Computed values

r²SCAN predicts that a neutral Sc vacancy in Sc3CrO6 [R-3] (Sc-rich) has a formation enthalpy of 10.2 eV.
r²SCAN predicts that orthorhombic CaPd2As [Pnma] has a modulus of rigidity (G) of 32 GPa and an elastic modulus of 86 GPa.
r²SCAN predicts that tetragonal LiCuO [I4/mmm] (remark: no self-trapped carrier was found) has a self-trapping energy of the hole polaron of 0.00 eV.
r²SCAN predicts that TaFeP [Pnma] has a density of 11.94 g/cm^3, an energy above the convex hull of competing phases of -46 meV atom⁻¹, a cohesive energy of 6.05 eV per atom and an electronic density of states at the Fermi level N(E_F) of 0.23 per eV per atom.
r²SCAN predicts that C14 NbMn2 has a formation energy from the elements of -0.1 eV per atom. Measurements on it find a formation enthalpy of -45.04 kJ/mol (C14 Laves, MgZn2-type, 298 K, drop isoperibolic calorimetry in Ni bath).
the study of adsorption in HSE06 (starting from r2SCAN's structures) gives the (100) face of monoclinic Ta2BeSi [P21/m] an E_ads(H) from HSE06 of -0.924 eV.
r²SCAN gives PdIn12V3O28 [P1] a largest local moment of 0.40 Bohr magnetons, a magnetization of 0.00 T and a min(E_non-FM) − E_FM of -1 meV per magnetic atom.
r²SCAN gives hexagonal HfCuGa [P63mc] a formation energy from the elements of -0.5 eV per atom.
r²SCAN gives tetragonal NbMn3Pd12 [P4/mmm] a largest local moment of 4.22 Bohr magnetons, a magnetization of 0.00 T, a magnitude of the spin polarization at the Fermi level of 0.00 % and a min(E_non-FM) − E_FM of -34 meV per magnetic atom.
r2SCAN+rVV10 gives tetragonal Ca3Al2O6 [I4/mmm] (remark: or more) an effective hole mass m_h* along the direction of largest mass of 50 m_e.
r²SCAN predicts that tetragonal NbAs [I41md] has a density of 7.92 g/cm^3, an energy above the convex hull of competing phases of -107 meV atom⁻¹, a cohesive energy of 5.44 eV per atom and an electronic density of states at the Fermi level N(E_F) of 0.06 per eV per atom. As measured, it has a density of 7.93 g/cm³ (tetragonal).
r²SCAN gives B33 ZrAl a cell volume per atom of 20 Å³ per atom.
r²SCAN predicts that rhombohedral Ti2VMo2 [R-3m] has a density of 7.29 g/cm^3, an energy above the convex hull of competing phases of 40 meV atom⁻¹, a cohesive energy of 5.11 eV per atom and an electronic density of states at the Fermi level N(E_F) of 1.10 per eV per atom.
r²SCAN gives triclinic ordered Zr3Ge0.0625Si0.9375 [P1] a modulus of rigidity (G) of 59 GPa and an elastic modulus of 152 GPa.
a search for hops corrected in HSE06 (with a learned potential, which alone relaxed some or all structures) predicts that cubic Nd2Si2O7 [Fd-3m] has a HSE06 migration barrier of interstitial H along the lowest-energy path of 0.864 eV.
r2SCAN+rVV10 predicts that the (001) surface of BaAs3 [C2/m] has an E_vac − E_F of 2.2 eV.
r²SCAN predicts that the (010) face of orthorhombic KMg2Au3 [Cmcm] has a surface energy σ of 0.7 J m-2.
r²SCAN gives zinc-blende BePo [F-43m] a density of 7.14 g/cm^3, an energy above the convex hull of competing phases of -121 meV atom⁻¹ and a cohesive energy of 3.12 eV per atom. In experiments on it, the density is 7.3 g/cm³ (sphalerite).
r²SCAN gives triclinic NaGdF4 [P1] a bulk modulus K of 81 GPa.
r²SCAN predicts that the (013) face of weberite Ca2Sb2O7 (remark: may be polar) has a surface energy σ of 1.7 J m-2.
r²SCAN predicts that orthorhombic HoCoGe [Pnma] has a cell volume per atom of 17 Å³ per atom.
r²SCAN gives tetragonal Fe2NiPt4Cu [P4mm] a formation energy of the most stable exchange antisite pair of -0.54 eV.
r2SCAN+rVV10 predicts that the (100) surface of Zn2SnO4 [P4122] has an ionization potential of 6.4 eV. Experiment gives Zn2SnO4 (Fd-3m) an ionisation energy of 7.94 eV.
r²SCAN predicts that monoclinic MnIr2 [C2/m] has a modulus of rigidity (G) of 159 GPa and an elastic modulus of 394 GPa.
r²SCAN predicts that the (151) face of orthorhombic NbWB [Cmcm] has an E_vac − E_F of 3.9 eV.
r2SCAN+rVV10 gives Nd2InTe [R-3m] (elements: metals) a formation energy of the most stable exchange antisite pair of 0.51 eV.
GGA-PBEsol gives rhombohedral HfNbC2 [R-3m] a density of 10.61 g/cm^3, an energy above the convex hull of competing phases of -6 meV atom⁻¹ and an electronic density of states at the Fermi level N(E_F) of 0.31 per eV per atom.
r²SCAN predicts that LaCuTeS [P21/c] has a cell volume per atom of 24 Å³ per atom. Experimentally, LaCuTeS (P21/c) has a volume of 23.46 Å³/atom (153 K, diffraction).
r²SCAN predicts that the (100) face of orthorhombic Cs2CeO3 [Cmc21] has a surface energy σ of 0.3 J m-2.
r²SCAN gives a neutral O-site vacancy in trigonal Mg4Nb2O9 [P-3c1] a change in net magnetic moment per vacancy of 0.00 Bohr magnetons.
HSE06+D3 predicts that cubic CsAlO2 [Fd-3m] has a theoretical direct gap E_g^dir of 6.36 eV, a theoretical E_g^SOC of 6.35 eV, a density of 4.87 g/cm^3 and an energy above the convex hull of competing phases of -157 meV atom⁻¹.
r2SCAN+rVV10 gives the (100) face of tetragonal SrAl2Te4 [P4/nbm] an ionization potential of 5.9 eV.